1. LaPO4 (I4_1/a, no. 88): SevenNet-l3i5 (machine-learned potential) (remark: without LO-TO splitting) highest-frequency Γ mode without LO–TO splitting 963 cm^-1; vs lab value: LaPO4 (P21/c): highest zone-centre phonon = 1092 cm⁻¹ (powder, 295 K, infrared absorption)
2. RhCuTe4 (P2/m, no. 10), uniaxial strain ∥ [100]: -1.6%: SevenNet-l3i5 (machine-learned potential) (remark: without LO-TO splitting) highest-frequency Γ mode without LO–TO splitting 186 cm^-1
3. PbSnS3 (C2/m): PBEsol (remark: without LO-TO splitting) highest-frequency Γ mode without LO–TO splitting 335 cm^-1
4. Cu2CdSiSe4 (Pmn2_1, no. 31), [100], [001] shear strain component = +6.75%: PBEsol (remark: without LO-TO splitting) highest-frequency Γ mode without LO–TO splitting 408 cm^-1
5. ZrAuAl (P6_3/mmc, no. 194), under uniaxial strain of +3% in the [11-20] direction, other dimensions fixed: PBEsol (remark: without LO-TO splitting) highest-frequency Γ mode without LO–TO splitting 305 cm^-1
6. LuFClI (R3m), on the lattice of LaFClI: SevenNet-l3i5+D3(BJ) (machine-learned potential) (remark: without LO-TO splitting) highest-frequency Γ mode without LO–TO splitting 255 cm^-1
7. YPdZn4 (R3m, no. 160): r2SCAN (remark: without LO-TO splitting) highest-frequency Γ mode without LO–TO splitting 268 cm^-1
8. BaLaAg2Zn2 (P-3m1, no. 164): HSE06 (remark: without LO-TO splitting) highest-frequency Γ mode without LO–TO splitting 132 cm^-1
9. LiSrZrAu (F-43m, no. 216): PBEsol (remark: without LO-TO splitting) highest-frequency Γ mode without LO–TO splitting 289 cm^-1
10. HfVInN (P-3m1, no. 164): PBEsol (remark: without LO-TO splitting) highest-frequency Γ mode without LO–TO splitting 632 cm^-1
11. ordered AlP0.75Sb0.25 (Amm2, no. 38): r2SCAN (remark: without LO-TO splitting) highest-frequency Γ mode without LO–TO splitting 431 cm^-1
12. RhCu2 (P-62m, no. 189): PBEsol (remark: without LO-TO splitting) highest-frequency Γ mode without LO–TO splitting 251 cm^-1
13. Heusler TiRu2Ga: HSE06 (remark: without LO-TO splitting) highest-frequency Γ mode without LO–TO splitting 228 cm^-1
14. ε-Au3In, under 3 GPa: PBEsol (remark: without LO-TO splitting) highest-frequency Γ mode without LO–TO splitting 166 cm^-1
15. TiTaCu (P4/nmm, no. 129), under 9 GPa: GAM (remark: without LO-TO splitting) highest-frequency Γ mode without LO–TO splitting 278 cm^-1
16. In2BiSe (R-3m, no. 166), with the lattice vectors of In2BiTe: PET-OMat-S (machine-learned potential) (remark: without LO-TO splitting) highest-frequency Γ mode without LO–TO splitting 96 cm^-1
17. L10 FePt (P4/mmm), +1% uniaxial strain along [100]: PBEsol (remark: without LO-TO splitting) highest-frequency Γ mode without LO–TO splitting 238 cm^-1
18. Tl2ZrF6 (P-3m1, no. 164): r2SCAN (remark: without LO-TO splitting) highest-frequency Γ mode without LO–TO splitting 569 cm^-1
19. Heusler ZrCu2In, under 6 GPa: PET-OMAD-S (machine-learned potential) (remark: without LO-TO splitting) highest-frequency Γ mode without LO–TO splitting 210 cm^-1
20. Cu2GaBS4 (I-4, no. 82), uniaxial strain ∥ [100]: +3%: r2SCAN (remark: without LO-TO splitting) highest-frequency Γ mode without LO–TO splitting 598 cm^-1
21. SrAgO2 (P4/mmm, no. 123), uniaxial strain ∥ [001]: +0.8%: SevenNet-l3i5 (machine-learned potential) (remark: without LO-TO splitting) highest-frequency Γ mode without LO–TO splitting 531 cm^-1
22. hcp Ag: LDA (remark: without LO-TO splitting) highest-frequency Γ mode without LO–TO splitting 182 cm^-1
23. Mg2ZnPb3Se3Te3 (Cm, no. 8), with the lattice vectors of Mg2ZnCd3Se3Te3: HSE06 (remark: without LO-TO splitting) highest-frequency Γ mode without LO–TO splitting 179 cm^-1
24. Si2CN4 (Aea2): HSE06 (remark: without LO-TO splitting) highest-frequency Γ mode without LO–TO splitting 2357 cm^-1
25. RbPtO6Cl (P312), +0.5% uniaxial strain along [0001]: r2SCAN (remark: without LO-TO splitting) highest-frequency Γ mode without LO–TO splitting 749 cm^-1
26. Bi2GeTe4 (C2/m, no. 12): MACE-MPA-0 (machine-learned potential) (remark: without LO-TO splitting) highest-frequency Γ mode without LO–TO splitting 143 cm^-1; vs lab value: Bi2GeTe4 (R-3m): highest zone-centre phonon = 152 cm⁻¹ (single crystal, 300 K, Raman scattering)
27. TaTiMoS6 (P3m1, no. 156): rVV10 (remark: without LO-TO splitting) highest-frequency Γ mode without LO–TO splitting 418 cm^-1
28. Sr2HfTe4 (Pbam): r2SCAN (remark: without LO-TO splitting) highest-frequency Γ mode without LO–TO splitting 165 cm^-1
29. YRuIr (Imma, no. 74), -3% biaxial strain parallel to (001): r2SCAN (remark: without LO-TO splitting) highest-frequency Γ mode without LO–TO splitting 253 cm^-1
30. TiCoGe2Si2 (R3m, no. 160): SevenNet-l3i5 (machine-learned potential) (remark: without LO-TO splitting) highest-frequency Γ mode without LO–TO splitting 365 cm^-1
31. Co3Si (P6_3/mmc, no. 194), +1% biaxial strain parallel to (10-10): PET-MAD-S 1.6 (machine-learned potential) (remark: without LO-TO splitting) highest-frequency Γ mode without LO–TO splitting 369 cm^-1
32. NiSi (Pmmn, no. 59), [001], [010] shear strain component = +3.38%: PBEsol (remark: without LO-TO splitting) highest-frequency Γ mode without LO–TO splitting 418 cm^-1; vs lab value: NiSi (Pnma): highest zone-centre phonon = 398 cm⁻¹ (film, Raman scattering at room temperature)